Within r²SCAN, beta1-Ni₃Si is found to have an average volume per atom of 10 Å³ per atom. ordered Zr₀.₅Ti₀.₅O₂ in No. 15 was studied in r²SCAN+U, where its computed E_g equals 3.6 eV. In experiments on Zr0.5Ti0.5O2 (alloy, Pbcn), the band gap is 3.65 eV (diffuse reflectance at room temperature). Within r²SCAN, tetragonal TlF in P4/nmm is found to have an average volume per atom of 23 Å³ per atom. Experimentally, TlF (P4/nmm) has a volume of 21.91 Å³/atom (diffraction). Hg₂(SO₄)F₂ in No. 15 was studied in HSE06+D3, where its total magnetic moment per atom equals 0.0 μ_B/atom.